DFT results

U₄P₅S₃ (space group I4mm) was studied in DFT-r2SCAN (remark: the magnetic order is undecided), where its net spin moment equals 0.8 Bohr magnetons per atom.

Co (space group P-3m1) was studied in DFT-r2SCAN, where its volume equals 11 Å3/atom. When Co (Fm-3m) is measured, the volume is 11.17 Å³/atom (diffraction).

Ta₂GdGe (space group Cmcm) was studied in DFT-r2SCAN, where its bulk elastic modulus equals 122 GPa.

Within the RPA on formation and cohesion (on PBEsol's orbitals), SnSrLi₂ (space group Fm3̄m) is found to have a RPA atomization energy per atom of 2.41 eV atom⁻¹.